{"formula": "In₅P₃S₃", "sg": "Pmm2, No. 25", "xc": "HSE06", "calculated smallest valence-to-conduction band separation at the same k-point [eV]": 1.73, "calculated Eg (with SOC) [eV]": 1.73}
{"formula": "NaYZn2F8", "sg": "I422", "xc": "HSE06", "calculated smallest valence-to-conduction band separation at the same k-point [eV]": 7.39}
{"formula": "Cs2Se", "sg": "Pnma", "xc": "HSE06", "calculated smallest valence-to-conduction band separation at the same k-point [eV]": 2.76}
{"formula": "CaSiO3", "sg": "P21/c", "xc": "HSE06", "calculated smallest valence-to-conduction band separation at the same k-point [eV]": 6.75}
{"formula": "lithium iodide (LiI)", "sg": "Fm3̄m, No. 225", "case": "spin-paired calculation", "xc": "r2SCAN", "calculated smallest valence-to-conduction band separation at the same k-point [eV]": 5.13, "experiment": "LiI (rock salt, Fm-3m): band gap 6.1 eV (mostly low-temperature values)"}
{"formula": "orthorhombic germanium(II) sulfide", "xc": "HSE06", "calculated smallest valence-to-conduction band separation at the same k-point [eV]": 1.70, "experiment": "smallest direct gap 1.6 eV (single crystal, room-temperature absorption)"}
{"formula": "CuGa3P2Se2", "sg": "P-4m2", "xc": "HSE06", "calculated smallest valence-to-conduction band separation at the same k-point [eV]": 1.57}
{"formula": "zinc pyroarsenate (Zn₂As₂O₇)", "sg": "C2/m, No. 12", "xc": "HSE06", "calculated smallest valence-to-conduction band separation at the same k-point [eV]": 4.64}
{"formula": "Ca₂AsI", "sg": "R3̄m, No. 166", "xc": "HSE06", "calculated smallest valence-to-conduction band separation at the same k-point [eV]": 2.62}
{"formula": "wurtzite lithium chloride", "xc": "HSE06", "calculated smallest valence-to-conduction band separation at the same k-point [eV]": 7.35, "experiment": "LiCl (Fm-3m): band gap 9.5 eV (approximate, exciton absorption not clearly separated, optical absorption)"}
{"formula": "Cd₂Ga₂Se₅", "sg": "P2₁, No. 4", "xc": "HSE06", "calculated smallest valence-to-conduction band separation at the same k-point [eV]": 2.21, "calculated Eg (with SOC) [eV]": 2.08}
{"formula": "InAl₂N₃", "sg": "Cmc2₁, No. 36", "xc": "HSE06", "calculated smallest valence-to-conduction band separation at the same k-point [eV]": 3.55, "theoretical density [g/cm3]": 4.94, "energy relative to competing phases [meV per atom]": 34}